Calculated properties

With PBE+D3(BJ), we obtain for Sn3Ge3N8 (space group R-3m) (ε_biax = +0.75% in the (0001) plane) a calculated minimum vertical band gap of 1.004 eV.
Calculations on LiFeP (space group P4/nmm) (-1.5% uniaxial strain along [001]) with PBEsol yield a lowest zone-center optical phonon frequency (negative if imaginary) of 250.0 cm^-1.
With PBE, we obtain for α-cristobalite GeO2 an E_f of -1.6 eV per atom. In the lab, GeO2 (phase not stated) shows a formation enthalpy of -538 kJ/mol (298 K).
With PBE, we obtain for MgZnO2 (space group C2/m) a lowest zone-center optical phonon frequency (negative if imaginary) of 129.2 cm^-1 and an ε_∞ (isotropic average) of 4.193.
Calculations on Ni4GeSi (space group Pmn21) (+2% uniaxial strain along [010], other dimensions held) with PBEsol yield a DOS within ~0.4 eV of E_F of 0.433 states/eV per atom, a strain energy of 2.842 meV per atom and a longitudinal stress in uniaxial tension (+) or compression (−) of 3.876 GPa.
Calculations on Sc3TiN4 (space group Pm-3m) (+3% strain applied along the [111] axis) with LDA (remark: doubtful) yield a DOS within ~0.2 eV of E_F of 0.164 states/eV per atom.
With PBE, we obtain for HfTiSi4 (space group F222) (+2% strain applied along the [001] axis) a cell parameter a of 4.917 angstrom, a b-axis length of 8.462 angstrom, a c-axis length of 8.927 angstrom, a density of 6.057 g/cm3, a mean NN distance of 2.628 angstrom and a distance from silicon to the closest atom in its first coordination shell of 2.610 angstrom.
Calculations on β-BiI (space group C2/m) (+1% equibiaxial strain in (100), other strain components zero) with rev-vdW-DF2 yield a strain energy of 0.973 meV per atom and a mean biaxial stress (tension positive) of 0.387 GPa.
Calculations on Na2TiCr2O7 (space group Fmmm) with r2SCAN yield a maximum spin magnetic moment on a single atom of 2.270 μ_B.
With PET-OMat-S (machine-learned potential), we obtain for CoPt2Cu (space group R3m) an elastic constant C44 of 59.69 GPa, a VRH Poisson's ratio of 0.322, a longitudinal wave speed c_L in a polycrystal of 4.463 km s⁻¹, an isotropic aggregate V_S of 2.289 km s⁻¹ and a Debye temperature from elastic constants of 318.2 K.
Calculations on InSb (space group Pmmn) (-2% strain applied along the [010] axis) with PET-OMAD-S (machine-learned potential) yield a volume per atom of 26 A^3/atom. Experiment gives unstrained InSb (F-43m) a volume of 33.85 Å³/atom (diffraction).
Calculations on CuMnZr2F11 (space group C2/m) with PBE+U yield a cell parameter a of 9.132 angstrom, a b-axis length of 6.996 angstrom, a c-axis length of 7.913 angstrom and a lattice parameter β (conventional cell) of 117.1 deg.